Calculated properties

formula & space group & lab value & theory & formation energy [eV/atom] \\
\hline
HoLuS$_{3}$ & R32, rhombohedral & - & r2SCAN & -2.35 \\
Rb$_{3}$Pb$_{3}$Bi & R3c, rhombohedral & - & r2SCAN & -0.35 \\
Sc$_{2}$IrPd & Fm$\bar{3}$m, cubic & - & PBE & -0.98 \\
CdSnP$_{8}$ & P1, triclinic & - & r2SCAN & -0.02 \\
BaCuAs & P6$_{3}$/mmc, hexagonal & - & r2SCAN+rVV10 & -0.91 \\
CaU$_{2}$N$_{4}$ & R$\bar{3}$m, rhombohedral & - & r2SCAN & -1.57 \\
PuOF & P4/nmm, tetragonal & - & r2SCAN & -3.82 \\
KNa2PO4 & I-42m & - & r2SCAN & -2.38 \\
Cr2SiO4 & Fddd & - & r2SCAN+U & -2.38 \\
Bi$_{2}$MnGaO$_{6}$ & Cm, monoclinic & - & r2SCAN+rVV10 & -1.71 \\
BaPb$_{2}$TeO$_{6}$ & R$\bar{3}$, rhombohedral & - & r2SCANh & -1.63 \\
Al$_{2}$SiO$_{4}$F$_{2}$ & P2$_{1}$/m, monoclinic & Al2SiO4F2 (topaz, Pnma): formation enthalpy = -3084 kJ/mol, or -3.552 eV/atom (powder, 298.15 K, oxide-melt solution calorimetry with ancillary data) & PBE & -3.06 \\